Computed values

Al₄SiC₄ (space group #186) was studied in HSE06, where its calculated band gap equals 1.9 eV. Experiment gives Al4SiC4 (P63mc) a band gap of 2.5 eV (hexagonal wurtzite-type Al4SiC4, phase modulated spectroscopic ellipsometry).

Within HSE06, CsMnUTe3 (space group Cmcm) is found to have a calculated band gap of 0.6 eV.

Sc₂Tl (space group #194) was studied in r²SCAN, where its calculated band gap equals 0.0 eV.

ordered Mg₀.₂₅Hg₀.₇₅Se (space group #121) was studied in GW (G0W0 from HSE06), where its calculated band gap equals 1.1 eV.

Sr2FeAlO5 (space group Cmc21) was studied in HSE06, where its calculated band gap equals 3.6 eV.

Within HSE06, Zr₂Cr₃Fe (space group #38) is found to have a calculated band gap of 0.0 eV.

Cs₄Bi₂CuCl₁₂ (space group #12) was studied in r2SCAN+U+rVV10, where its calculated band gap equals 0.9 eV.

CdSe (space group Fm-3m) was studied in HSE06, where its calculated band gap equals 0.3 eV. Measurements on CdSe (hexagonal, P63mc) find a band gap of 1.74 eV.

CoMn2Br6 (space group C2/m) was studied in r2SCAN+U+rVV10, where its calculated band gap equals 2.2 eV.

Sn₄SF₆ (space group #36) was studied in r2SCAN+rVV10, where its calculated band gap equals 2.6 eV.

Na(H2SeO3)(HSeO3) (space group Pc) was studied in r²SCAN, where its calculated band gap equals 4.3 eV. Experiment gives Na(H2SeO3)(HSeO3) (α, P21/c) an optical gap of 4.95 eV (single crystal, 293 K, optical absorption edge).

Li2AgRuF8 (space group Cmmm) was studied in HSE06, where its calculated band gap equals 1.4 eV.

Within r²SCAN, La2MnPd3P4 (space group P-4m2) is found to have a calculated band gap of 0.0 eV.

Within HSE06, RbBa₂PuO₆ (space group #14) is found to have a calculated band gap of 3.4 eV.

Within HSE06, Mn₃In₂Br₈ (space group #12) is found to have a calculated band gap of 3.7 eV.

Ba₂Pd₅Sn₄ (space group #69) was studied in r²SCAN, where its calculated band gap equals 0.0 eV.

Within r²SCAN, Ca₁₀Al₃Ti₄Ta₃Si₁₀O₅₀ (space group #2) is found to have a calculated band gap of 3.4 eV.

Within r²SCAN, alpha-eucryptite (LiAlSiO4) (space group R3) is found to have a calculated band gap of 5.9 eV.

Na4HfTe4 (space group I-42m) was studied in HSE06, where its calculated band gap equals 2.9 eV.

C₈H₆N₄ (space group #2) was studied in HSE06, where its calculated band gap equals 4.2 eV.

Within r²SCAN, Pt6CuSn (space group Fm-3m) is found to have a calculated band gap of 0.0 eV.

Within HSE06, Cs₂ZnGeTe₄ (space group #121) is found to have a calculated band gap of 1.4 eV.

Within HSE06, MgZrV₂O₆ (space group #1) is found to have a calculated band gap of 2.9 eV.

Sc2RhGa3 (space group P63/mmc) was studied in r²SCAN, where its calculated band gap equals 0.0 eV.

Within r²SCAN, Li₂MgTl (space group #225) is found to have a calculated band gap of 0.0 eV.

CuAuAl₂O₄ (space group #187) was studied in r²SCAN, where its calculated band gap equals 1.4 eV.

Within HSE06, Y₃In₃TiSe₈ (space group #166) is found to have a calculated band gap of 0.0 eV.

Y₃Ir₂PdIn₂Sn (space group #38) was studied in r²SCAN, where its calculated band gap equals 0.0 eV.

CaYGa₄ (space group #119) was studied in r²SCAN, where its calculated band gap equals 0.0 eV.

Cs3Rb2I5 (space group C2/m) was studied in HSE06, where its calculated band gap equals 4.9 eV.

Within HSE06, CePuIr₂P₂ (space group #164) is found to have a calculated band gap of 0.0 eV.

GaCrGeO6 (space group P42nm) was studied in HSE06, where its calculated band gap equals 0.9 eV.